Simulation summary

Cr2S2BrCl (Pmm2) | r2SCAN+rVV10 | maximum local moment m_max: 2.77 μB | magnetization: 0.55 T | E(lowest non-FM order) − E(FM): 0.0 meV per magnetic atom
Co3O5B (P2/m) | PBE+U (remark: the magnetic order is undecided) | maximum local moment m_max: 2.54 μB | magnetization: 0.00 T | E(lowest non-FM order) − E(FM): -15 meV per magnetic atom; vs experiment: Co3O5B (Pbam): ordered moment = 3.8 μB (for Co, the largest of four cobalt sites, at a low temperature, by neutron diffraction)
CrAgRbF6 (F-43m) | r2SCAN+U | maximum local moment m_max: 1.66 μB | magnetization: 0.15 T | E(lowest non-FM order) − E(FM): -0.4 meV per magnetic atom
Li6NiCl8 (Fm-3m) | r2SCAN+rVV10 | maximum local moment m_max: 1.61 μB | magnetization: 0.00 T | E(lowest non-FM order) − E(FM): -4 meV per magnetic atom